KGe3TaO9 (P-6c2): calculated and measured properties

Highest zone-center phonon (calculated without LO-TO splitting). Calculations give 987 cm⁻¹ with DFT (r2SCAN). In the lab it is 976 cm⁻¹ (powder, Raman).

Volume. Calculations give 15.44 Å³/atom with DFT (r2SCAN) and 15.22 Å³/atom with r2SCAN+rVV10. Measurements give 15.25 Å³/atom (diffraction).